antiperovskite Ca3PbO, [110] axis strained uniaxially by -1%; AM05; average volume per atom 22 Å³ per atom [expt.: unstrained Ca3PbO (Pm-3m): volume = 22.77 Å³/atom (diffraction)]
rhombohedral BiFeO3 in R3c, +0.75% isotropic strain within the (0001) plane; SevenNet-l3i5 (machine-learned potential); average volume per atom 13 Å³ per atom [expt.: unstrained BiFeO3 (R3c): volume = 12.40 Å³/atom (10 K, diffraction)]
orthorhombic GeHfO4 in Cmmm; SevenNet-0 (machine-learned potential); average volume per atom 11 Å³ per atom [expt.: GeHfO4 (I41/a): volume = 10.34 Å³/atom (diffraction)]
2H-Si0.5Ge0.5, [0001] axis strained uniaxially by -2.4%; GFN1-xTB (tight binding); average volume per atom 23 Å³ per atom